First-principles data

Q: What does r²SCAN+rVV10 give for monoclinic TaNBr in P21/m, no. 11?
A: The volume per atom is 19.0 Å³/atom.

Task: estimate the r²SCAN+rVV10 result for tetragonal Rb2MoBr6 in I4/mmm, no. 139.
Answer: total magnetic moment per atom 0.00 μ_B/atom

Task: estimate the r²SCAN+rVV10 result for tetragonal Cs2TaBr6 in I4/mmm, no. 139.
Answer: computed Eg (direct) 0.36 eV

Q: What does hybrid DFT (HSE06) give for tetragonal ThI2Cl2 in I41md, no. 109?
A: The computed Eg (direct) is 3.59 eV.

Task: estimate the G0W0 from r²SCAN result for monoclinic WMoO6 in Pc, no. 7.
Answer: lowest direct Eg^QP (G0W0 from r2SCAN) 3.43 eV and offset of the smallest direct gap above the band gap in G0W0 starting from r2SCAN 0.00 eV

Task: estimate the r²SCAN+U result for tetragonal SrHfO3.
Answer: total magnetic moment per atom 0.00 μ_B/atom

Q: What does DFT (r2SCAN) give for monoclinic K2PdF4 in C2/m, no. 12?
A: The crystal density is 3.60 g/cm³, the ΔE vs. competing phases is -37 meV atom⁻¹ and the atomisation energy per atom is 3.72 eV/atom.

Q: What does DFT (PBEsol) give for trigonal Ni2Ag15O3 in P-3m1, no. 164?
A: The site magnetic moment (max.) is 0.80 Bohr magnetons, the Js is 0.00 T, the abs((N_↑ − N_↓)/(N_↑ + N_↓)) at EF is 0.0 % and the energy by which FM order is favored over the best competing order is -39 meV per magnetic atom.

Task: estimate the DFT (LDA) result for rhombohedral Na2DyScSe4 in R-3m, no. 166.
Answer: ΔEf -1.66 eV/atom

Task: estimate the DFT (r2SCAN) result for cubic AgYS2 in Fd-3m, no. 227.
Answer: ΔEf -1.52 eV/atom

Q: What does r²SCAN+U give for orthorhombic MgFe2F6 in Cmmm, no. 65?
A: The crystal density is 3.91 g/cm³.

Q: What does DFT (r2SCAN) give for orthorhombic ReBeB in Pnma, no. 62?
A: The bulk modulus is 304 GPa.

Q: What does DFT (PBE) give for hexagonal Nb2Mo2Fe3 in P6/mmm, no. 191?
A: The crystal density is 9.11 g/cm³, the ΔE vs. competing phases is 19 meV atom⁻¹, the atomisation energy per atom is 6.00 eV/atom and the DOS at EF is 1.08 per eV per atom.

Q: What does r²SCAN+rVV10 give for monoclinic Hg3TeS2 in C2, no. 5?
A: The crystal density is 8.30 g/cm³, the ΔE vs. competing phases is 25 meV atom⁻¹ and the atomisation energy per atom is 2.00 eV/atom.

Task: estimate the DFT (r2SCAN) result for orthorhombic Sr2Mn2O5 in Pbam, no. 55.
Answer: ΔEf -2.64 eV/atom

Q: What does DFT (r2SCAN) give for CaFe2Ge2 in C2/m?
A: The crystal density is 5.75 g/cm³, the ΔE vs. competing phases is 51 meV atom⁻¹ and the atomisation energy per atom is 4.14 eV/atom.

Q: What does r²SCAN+U give for Ni2V4O13 in C2/m?
A: The site magnetic moment (max.) is 0.95 Bohr magnetons, the Js is 0.00 T and the energy by which FM order is favored over the best competing order is -21 meV per magnetic atom.

Task: estimate the DFT (r2SCAN) result for hexagonal CrRe2Ir2 in P63/mmc, no. 194.
Answer: site magnetic moment (max.) 2.64 Bohr magnetons, Js 0.00 T, abs((N_↑ − N_↓)/(N_↑ + N_↓)) at EF 0.0 % and energy by which FM order is favored over the best competing order -262 meV per magnetic atom

Q: What does DFT (r2SCAN) give for rhombohedral CaEu(CO3)2 in R-3, no. 148 (remark: the magnetic order is undecided)?
A: The site magnetic moment (max.) is 6.78 Bohr magnetons, the Js is 0.62 T and the energy by which FM order is favored over the best competing order is 0.0 meV per magnetic atom.

Task: estimate the DFT (r2SCAN) result for tetragonal NaLiIn2Sn2 in P-4m2, no. 115.
Answer: ΔEf -0.27 eV/atom

Task: estimate the DFT (r2SCAN) result for monoclinic Li4Mg2Ru2O9 in C2/m, no. 12.
Answer: site magnetic moment (max.) 1.38 Bohr magnetons, Js 0.00 T and energy by which FM order is favored over the best competing order -182 meV per magnetic atom

Task: estimate the hybrid DFT (HSE06) result for orthorhombic MgSnAsP in I212121, no. 24.
Answer: computed Eg (direct) 1.66 eV

Task: estimate the r²SCANh result for tetragonal CuBe3S4 in P-4m2, no. 115.
Answer: ΔEf -0.96 eV/atom

Q: What does r²SCAN+rVV10 give for trigonal EuZn2P2 in P-3m1, no. 164?
A: The ΔEf is -0.87 eV/atom.

Q: What does DFT (r2SCAN) give for triclinic PdSe6Br2 in P-1, no. 2?
A: The r2SCAN electronic dielectric constant is 7.88.

Experimentally, PbPdO2 (Imma) has a volume of 15.05 Å³/atom (diffraction).
Q: What does DFT (r2SCAN) give for orthorhombic PbPdO2 in Imma, no. 74?
A: The volume per atom is 15.2 Å³/atom.

Q: What does DFT (PBE) give for monoclinic RbLiBe2Cl6 in C2/c, no. 15?
A: The ΔEf is -1.66 eV/atom.

Q: What does DFT (r2SCAN) give for triclinic Cs5AuSn4 in P-1, no. 2?
A: The crystal density is 4.50 g/cm³, the ΔE vs. competing phases is 27 meV atom⁻¹ and the atomisation energy per atom is 2.37 eV/atom.

Task: estimate the DFT (r2SCAN) result for monoclinic Li3Zn2OsO6 in C2/m, no. 12.
Answer: volume per atom 9.4 Å³/atom

Task: estimate the DFT (r2SCAN) result for Cu2MgTiO4 in C2/c.
Answer: rigidity modulus 55 GPa and Young's modulus E 147 GPa

Task: estimate the r²SCAN+rVV10 result for hexagonal ThRuC6 in P6/mmm, no. 191.
Answer: computed E_gap 0.00 eV

Task: estimate the DFT (r2SCAN) result for cubic LuMgRuBi in F-43m, no. 216.
Answer: total magnetic moment per atom 0.00 μ_B/atom